Calculated properties

revPBE+D3 predicts that CaC2-type SrC₂ has a volume of 19 Å³/atom. Measurements on SrC2 (I4/mmm) find a volume of 19.09 Å³/atom (diffraction).

PBEsol, at 300 K with vibrations, on the crystal relaxed again in that predicts that hausmannite (Mn₃O₄) has a volume of 11 Å³/atom. Experimentally, Mn3O4 (I41/amd) has a volume of 11.21 Å³/atom (diffraction).